Calculated properties

We ran r²SCAN+U, quasi-harmonic to first order on orthorhombic MnO2 (space group Pbca) and found that its αV/3 (300 K, r2SCAN+U) is 5.0 ×10⁻⁶ K⁻¹, its mean αL (r²SCAN+U, 300–1000 K) is 6.7 ×10⁻⁶ K⁻¹, its thermodynamic Grüneisen parameter at 300 K from r2SCAN with a Hubbard U correction is 1.02 and its (∂p/∂T)_V (300 K, r2SCAN+U) is 3.04 MPa/K. In experiments on MnO2 (P42/mnm), the linear thermal expansion coefficient is 8.53 10⁻⁶/K (powder, 298 to 673 K, high-temperature in situ X-ray diffraction in air).